Calculated properties

crystal, space group, system, functional, remark, result, experiment
Hf2Pd, I4/mmm, -, DFT-PBE, -, ρ 13.15 g/cc; ⟨dNN⟩ 2.889 Å; a 3.286 Å; unit-cell edge length c 10.84 Å; mean bond length between the Hf site and its 14 nearest neighbours 3.148 Å, "a = 3.251, c = 11.061 Å (diffraction)"
Zn4SSe2Te, #156, -, PET-OMat-S (machine-learned potential), -, bulk modulus B0 53 GPa, -
MnCo3, #123, (001) in-plane biaxial strain of +1%, MEAM (force field), -, atomic volume 11.2 Å^3/atom, -
PaN, #194, -, rev-vdW-DF2, doubtful, mean magnitude of the group velocity on the Fermi surface 2.704 10⁵ m/s, -
Si3GeSn2, #44, (001) in-plane biaxial strain of +2%, DFT (LDA), -, atomic volume 24.4 Å^3/atom, -
TaTiRu2, P4/mmm, -1.5% biaxial strain in the (100) plane, MACE-MPA-0 (machine-learned potential), -, strain energy 5.443 meV atom⁻¹; average in-plane stress (tensile positive) -3.658 GPa, -
Zr2HfCN2, #139, -, SevenNet-l3i5 (machine-learned potential), -, bulk modulus B0 250 GPa, -
WMo3Se8, #187, -, rev-vdW-DF2, -, atomic volume 20.6 Å^3/atom, -
Ag3AsO4, #218, at the lattice parameters of Ag3PO4, DFT-PBE, -, ⟨dNN⟩ 1.953 Å, -
AgGa3, #65, -, DFT-r2SCAN, -, average DOS within approximately ±0.2 eV of the Fermi level 0.338 states/eV per atom; mean magnitude of the group velocity on the Fermi surface 11.89 10⁵ m/s, -
In2PAs, Pm, +1% biaxial strain in the (001) plane, DFT-PBE, -, theoretical bandgap 0.00 eV, -
ScYTa2O8, #5, -, MACE-MPA-0 (machine-learned potential), -, atomic volume 12.0 Å^3/atom, -
WTiCGe, R3m, -, DFT-r2SCAN, -, atomic volume 13.5 Å^3/atom, -
ZnInGaTe4, #5, (001) in-plane biaxial strain of +1.5%, DFT-PBEsol, -, electron effective mass 0.09 mₑ, -
In5PAs4, I-4m2, +4.5% biaxial strain in the (001) plane, PET-OMat-S+D3(BJ) (machine-learned potential), -, atomic volume 28.9 Å^3/atom, -
SrSnMoO6, P312, -, DFT-r2SCAN, doubtful, mh* (harmonic average over directions) 6.475 mₑ, -